Simulation summary

| Compound | Space group | Case | Functional | Remark | Result | experimental value |
|---|---|---|---|---|---|---|
| tetragonal Co2As (dicobalt arsenide) | P4/nmm, #129 | - | DFT-PBEsol | - | volume per atom 11.8 Å^3/atom | Co2As (P-62m): volume = 12.40 Å³/atom (diffraction) |
| Sr2RuSnO6 | P4/mmm | at 8 GPa | DFT-PBE | not the ground state | volume change -4.633 % | - |